| crystal | space group | system | functional | remark | result | observed |
|---|---|---|---|---|---|---|
| Zr | Fm-3m | - | revTPSS | - | computed band gap Eg 0.00 eV | Zr (P63/mmc): band gap = 0 eV (a metal, no gap) |
| Mo3WO12 | Pm | +0.75% [100] uniaxial strain | rVV10 | - | hole effective mass mh* harmonically averaged over directions 1.779 m₀; total energy per atom referenced to zero strain 0.365 meV atom⁻¹; uniaxial stress (tension positive) 1.097 GPa | - |
| GaHgSSe | - | nanosheet, isotropic in-plane strain of -1% | DFT (PBE) | doubtful | WF 5.93 eV | - |
| delta-TiH2 | Fm-3m | - | DFT (PBEsol) | - | DOS within ~0.2 eV of EF 0.562 states/eV per atom; average band velocity magnitude at EF 1.948 10⁵ m/s | - |
| Cu2CaBaSi2 | Pmm2 | - | RPBE | - | computed band gap Eg 0.00 eV | - |
| GeTiCSn | Pmm2 | - | LAK | - | DOS within ~0.2 eV of EF 0.557 states/eV per atom; average band velocity magnitude at EF 4.162 10⁵ m/s | - |
| Ga2InScO6 | R3 | 46% unlike-species pairs, R3 ordering | MACE-MPA-0 (machine-learned potential) | - | ΔE relative to the R3 ordered structure (54% unlike pairs) 9.618 meV atom⁻¹ | - |
| VGe2As | - | nanosheet, isotropic in-plane strain of +0.5% | MACE-MPA-0 (machine-learned potential) | - | total energy per atom referenced to zero strain 0.276 meV atom⁻¹; avg. in-plane σ2D (tension > 0) 0.264 N/m | - |